DFT (PBEsol) gives ZrSi3C2Ge2 (space group Cm, no. 8) (at 1.5 gigapascals) a mean density of states in a window of roughly ±0.2 eV centred on E_F of 0.129 states/eV per atom.
DFT (r2SCAN) predicts that Au2SnBi (space group P-6m2, no. 187) (P-6m2-ordered, unlike-pair fraction 50%) has an E_f of -0.06 eV per atom.
PET-MAD-S 1.6 (machine-learned potential) predicts that NaNbWO6 (space group P-421m) has an average volume per atom of 12.4 Å³/atom.
PET-OMat-S (machine-learned potential) predicts that Zn3Pt2Ga4 (space group C2/m) has a minimum optical phonon frequency ω_min at the Γ point (imaginary modes negative) of -54.69 1/cm.
MS1 gives Cr6InP (space group Pm-3, no. 200) an average volume per atom of 12.1 Å³/atom.
PET-OMat-S (machine-learned potential) predicts that Fe4Co2PtNi3 (space group Amm2, no. 38) (remark: without LO-TO splitting) has a highest optical phonon frequency at Γ of 274 1/cm.
DFT (r2SCAN) predicts that Cd7BeS6Se2 (space group P3m1, no. 156) (+1% biaxial strain parallel to (11-20)) has an average volume per atom of 25.1 Å³/atom.
DFT (r2SCAN) gives MnRh2In (space group P4/mmm, no. 123) a mean density of states in a window of roughly ±0.2 eV centred on E_F of 0.396 states/eV per atom, an average electron speed at the Fermi level of 4.439 10⁵ m/s, a spin polarization near the Fermi level of 39.42 % and a max. atomic spin moment m_s of 4.042 μ_B.
DFT (PBEsol) gives Sc2In2AlN5 (space group R3m) (R3m order with 12% unlike pairs) an average volume per atom of 11.2 Å³/atom.
AM05 predicts that LaIrRhPt3 (space group Imma) has a mean density of states in a window of roughly ±0.4 eV centred on E_F of 0.791 states/eV per atom.
DFT (r2SCAN) gives IrCo8 (space group I4/mmm, no. 139) a net magnetization of 1.74 μ_B/atom.
When SrO (NaCl structure, Fm-3m) is measured, the smallest direct gap is 5.79 eV (2 K, at X). optB88-vdW predicts that zinc-blende SrO has a theoretical minimum direct energy gap of 3.374 eV.
TASK gives C4H4Cl2 (space group P-1, no. 2) (at 3 gigapascals) a theoretical minimum direct energy gap of 2.891 eV.
DFT (r2SCAN) gives In8Ga3 (space group C2/m, no. 12) an average volume per atom of 24.1 Å³/atom.
DFT (PBEsol) predicts that InGa3PSb3 (space group Amm2, no. 38) (-3% biaxial strain parallel to (100)) has a strain energy of 17.60 meV/atom and an average in-plane stress (σ_xx + σ_yy)/2 (tensile > 0) of -3.422 GPa.
hybrid DFT (HSE06) predicts that Sr2Ca2Sb2S (space group I4/mmm, no. 139) has an electron effective mass of 0.28 m_0.
DFT (PBEsol) predicts that Fe6PtPd (space group C2/m, no. 12) (C2/m-ordered) has a mean density of states in a window of roughly ±0.4 eV centred on E_F of 1.158 states/eV per atom, a spin polarization near the Fermi level of -36.00 % and a max. atomic spin moment m_s of 2.699 μ_B.
As measured, InP (P63mc) has a hole mass of 0.81 m_e (nanostructure, along c, magneto-photoluminescence up to 29 T). vdW-DF-cx gives WZ InP a hole effective mass (harmonic mean over directions) of 0.130 m_0.
Experiment gives FeB (FeB type, Pnma) a saturation moment per atom of 0.56 μB (bulk magnetic measurements). PBEsol+SOC gives FeB (space group Pnma, no. 62) (ferromagnetic alignment) a net magnetization of 0.55 μ_B/atom.
PET-OMat-S (machine-learned potential) predicts that LaPd4Ag (space group F-43m, no. 216) has an average volume per atom of 18.8 Å³/atom.
r²SCAN+rVV10 predicts that Ba2GaO3Br (space group P4/nmm) (at 9 GPa) has a theoretical bandgap of 2.73 eV.
DFT (PBEsol) gives Rh8Au (space group I4/mmm) (-1% biaxial strain in the (001) plane) a theoretical bandgap of 0.00 eV.
DFT (r2SCAN) gives CrMnCo4Al2 (space group R-3m) a mean density of states in a window of roughly ±0.2 eV centred on E_F of 0.644 states/eV per atom, a spin polarization near the Fermi level of 85.55 % and a max. atomic spin moment m_s of 3.022 μ_B.
DFT (PBEsol) predicts that FeCu (space group P4/mmm, no. 123) has a volumetric mass density of 8.790 g cm⁻³, a cell length a of 2.460 angstrom and a mean bond length between the Cu site and its 12 nearest neighbours of 2.519 angstrom.